Calculated properties

Compound, Space group, Functional, Result, measured
LiCaYF6, "C2/c, #15", HSE06, computed least direct gap 9.66 eV, -
KCaBi, "P4/nmm, #129", HSE06, computed least direct gap 1.65 eV, -
PN3S2Cl2F2, "P1, #1", r2SCAN+D4, computed least direct gap 3.24 eV, -
Eu3(PO4)2, "R-3m, #166", HSE06, computed least direct gap 3.18 eV, -
zinc blende CdS, -, HSE06, computed least direct gap 2.14 eV, "band gap 2.5 eV (cubic, 298 K)"
InF3, R-3c, PBE, computed least direct gap 4.00 eV, band gap 8.2 eV
NaMn2O4, Pm, r2SCAN+U, computed least direct gap 0.89 eV, -
SrNb2O6, "Amm2, #38", r2SCAN, computed least direct gap 3.01 eV, "SrNb2O6 (P21/c): band gap 4.18 eV (powder, UV-vis diffuse reflectance absorption edge)"
V3Sn2Se2, "C2, #5", r2SCAN, computed least direct gap 0.23 eV, -
Li3AlH6, "R-3, #148", r2SCAN, computed least direct gap 4.42 eV, -
CsBF4, "P4/nbm, #125", r2SCAN0, computed least direct gap 10.94 eV; density 3.45 g/cm³; energy above competing phases 26 meV/atom, "CsBF4 (barite type, Pnma): density 3.305 g/cm³"
CeMnAsO, P4/nmm, r2SCAN, computed least direct gap 0.26 eV, -
Tl2TiCl6, "Fm-3m, #225", r2SCAN+rVV10, computed least direct gap 2.35 eV, -
Sc5N3S3, "Cm, #8", HSE06, computed least direct gap 2.72 eV, -
AcCoH6, "R-3m, #166", HSE06, computed least direct gap 3.59 eV, -
Ba2LuTaO6, "I4/mmm, #139", HSE06, computed least direct gap 4.92 eV, -
LiAl(CN2)2, C2/m, HSE06, computed least direct gap 5.05 eV, -
BiTh3Se4I, "Pm, #6", HSEsol, computed least direct gap 0.35 eV; density 9.28 g/cm³; energy above competing phases 64 meV/atom, -
MnTcO3, "R-3, #148", HSE06, computed least direct gap 2.97 eV; density 5.91 g/cm³; energy above competing phases -9 meV/atom, -
Rb2SrWO5, "Cmcm, #63", r2SCAN, computed least direct gap 3.52 eV, -
ordered RbK2Sb0.5P0.5, "R-3m, #166", HSE06, computed least direct gap 1.60 eV, -
BaCd2P2, "P63/mmc, #194", HSE06, computed least direct gap 1.10 eV, "BaCd2P2 (P-3m1): band gap 1.46 eV (powder, photoluminescence)"
Ba5MgBi2Sb2, "Cm, #8", HSE06, computed least direct gap 1.17 eV; density 5.19 g/cm³; energy above competing phases 58 meV/atom, -
Mg2HgF6, C2/m, HSE06, computed least direct gap 4.68 eV; density 4.99 g/cm³, -